First-principles data

r2SCAN+rVV10 predicts that ordered NbAs0.25P0.75 [P1] (remark: doubtful: it includes the strain energy of another functional's geometry) has an energy of formation of -1.0 eV/atom. r2SCAN+rVV10 predicts that B11 ZrAg [P4/nmm] (-1% biaxial strain in the (100) plane) has a density of states within about 0.2 eV of the Fermi level of 0.540 states/eV per atom and a mean Fermi velocity of 4.996 10⁵ m/s. DFT-PBEsol predicts that WMo3S3Se5 [P3m1] (-3.6% equibiaxial strain in (0001), other strain components zero) has a computed smallest direct gap of 1.284 eV. PET-OMat-S (machine-learned potential) gives Ca2TiFeO6 [P4/mmm] (remark: without LO-TO splitting) a top optical phonon of 684 cm-1. DFT-PBEsol predicts that a two-dimensional (2D) nanosheet of RuNiF6 (remark: not the ground state) has a largest spin moment on one atom of 1.711 μB. DFT-PBEsol gives CaMgTe2 [P3m1] (+1.2% biaxial strain in the (0001) plane) a lattice constant a of 4.796 Å, a lattice constant c of 7.717 Å, a density of 3.452 g/cm³, a mean distance to the nearest neighbour of 2.852 Å, a shortest distance from Mg to its first shell of neighbours of 2.778 Å and a longest distance from Mg to its first shell of neighbours of 2.875 Å. DFT-PBE gives LiAlO2 [R-3m] a volume of 10 Å³/atom. Measurements on LiAlO2 (P41212) find a volume of 10.43 Å³/atom (345 K, diffraction). DFT-r2SCAN predicts that La3AlO6 [Cm] has a computed band gap of 3.5 eV. DFT-PBEsol gives CuAlF4 [Cmmm] (remark: doubtful) a lattice constant a of 6.776 Å. DFT-PBE predicts that Ga3PAs2 [P3m1] has an elastic constant C13 of 29.07 GPa, an elastic constant C33 of 140.7 GPa, an elastic constant C44 of 39.09 GPa, a Poisson's ratio (Hill average) of 0.227, a Vickers hardness (empirical estimate) of 6.643 GPa and a longitudinal speed of sound in a polycrystal of 5.125 km/s. DFT-PBEsol predicts that AuNi2 [Immm] (at the lattice parameters of PtNi2) has a net moment of 0.3 μB/atom. DFT-PBEsol gives ordered W0.5Mo0.5O3 [P4/n] (under uniaxial strain of -1% in the [100] direction) an energy relative to the unstrained cell of 0.770 meV/atom and a uniaxial stress, positive in tension of -1.469 GPa. DFT-PBEsol predicts that MnNbO4 [I-4m2] has a computed band gap of 0.0 eV. PET-OMat-S (machine-learned potential) gives Ca6N2PSb [P4/mmm] an energy of formation of -1.1 eV/atom. DFT-PBEsol predicts that WFeCu2Sb2 [P4mm] (under uniaxial strain of +1.5% in the [110] direction) has a net moment of 0.0 μB/atom. DFT-r2SCAN predicts that ordered Ga0.5Al1.5O3 [R3] has a mean electron mass of 0.40 m_e. DFT-r2SCAN gives Hf2ZrSiO8 [I-4m2] a computed band gap of 4.7 eV. MACE-MPA-0 (machine-learned potential) predicts that Fe3MnPt3Ni5 [Pmmm] has an energy of formation of -0.2 eV/atom. SevenNet-l3i5+D3(BJ) (machine-learned potential) predicts that ordered CdS0.5Se0.5 [R3m] (under biaxial strain of -1% in the (0001) plane) has a volume of 27 Å³/atom. DFT-PBEsol predicts that PtLi [Pm-3m] (remark: without LO-TO splitting) has a top optical phonon of 455 cm-1. RPBE+D3 gives KLiH2S2 [P-4m2] a mean electron mass of 0.49 m_e. DFT-PBE gives Pt2S2SeTe [Cm] (under uniaxial strain of -1% in the [010] direction) a density of states within about 0.4 eV of the Fermi level of 0.250 states/eV per atom. DFT-PBE gives Cu2Al3 [P-3m1] (under biaxial strain of -0.8% in the (0001) plane) a volume of 15 Å³/atom. PET-OMat-S (machine-learned potential) gives Li2IrMoO6 [R-3] a volume of 10 Å³/atom.